{"formula": "Co8Al3C", "sg": "P422", "case": "on the lattice of W8Al3C", "xc": "DFT-PBEsol", "net spin moment [μB/atom]": 0.90}
{"formula": "Pt2NiGa", "sg": "P4/mmm, tetragonal", "case": "shear strain of +2.25% between the [001] and [100] directions", "xc": "DFT-r2SCAN", "net spin moment [μB/atom]": 0.22}
{"formula": "Gd3ScC", "sg": "Pm-3m, cubic", "case": "in the unit cell of Gd3ScO", "xc": "DFT-r2SCAN", "remark": "doubtful", "net spin moment [μB/atom]": 4.79}
{"formula": "FeCo2Pb", "sg": "Fm-3m, cubic", "xc": "DFT-HSE06", "net spin moment [μB/atom]": 1.59}
{"formula": "MnFe2Pt3", "sg": "P4/mmm", "xc": "MS1", "remark": "not the ground state", "net spin moment [μB/atom]": 1.94}
{"formula": "Sr3Co2O6", "sg": "I4/mmm, tetragonal", "xc": "r2SCAN+rVV10", "net spin moment [μB/atom]": 0.58, "measured": "Sr3Co2O6 (R-3c): saturation moment per atom = 0.4091 μB (powder, in a saturating field, SQUID magnetometry)"}
{"formula": "RbFeS2", "sg": "C2/c", "case": "on the lattice of RbFeSe2", "xc": "r2SCAN0", "net spin moment [μB/atom]": 0.00}
{"formula": "Mg4Mn4Si3Ge", "sg": "I4mm, tetragonal", "xc": "HISS", "remark": "not the ground state", "net spin moment [μB/atom]": 1.44}
{"formula": "Fe3PdN", "sg": "Pm-3m", "xc": "DFT-r2SCAN", "net spin moment [μB/atom]": 1.76}
{"formula": "Ni3Sn", "sg": "Pm-3m, cubic", "case": "in the unit cell of Ni3Ga", "xc": "DFT (LDA)", "net spin moment [μB/atom]": 0.00}
{"formula": "V5Fe", "sg": "P4/mmm", "case": "on the lattice of Ta5Fe", "xc": "DFT-r2SCAN", "remark": "doubtful", "net spin moment [μB/atom]": 0.43}
{"formula": "manganese aluminium boride MAB phase", "xc": "PBEsol+SOC", "net spin moment [μB/atom]": 0.16}
{"formula": "LaCo2Si2", "sg": "I4/mmm, tetragonal", "case": "in the unit cell of LaOs2Si2", "xc": "DFT-r2SCAN", "net spin moment [μB/atom]": 0.33}
{"formula": "FeN4 (iron tetranitride)", "sg": "P-1, triclinic", "xc": "mBEEF", "net spin moment [μB/atom]": 0.00}
{"formula": "CoZn2", "sg": "P-3m1, trigonal", "xc": "DFT-PBEsol", "net spin moment [μB/atom]": 0.41}
{"formula": "Mn2RuC6N6", "sg": "P-31m", "xc": "LAK", "remark": "not the ground state", "net spin moment [μB/atom]": 0.67}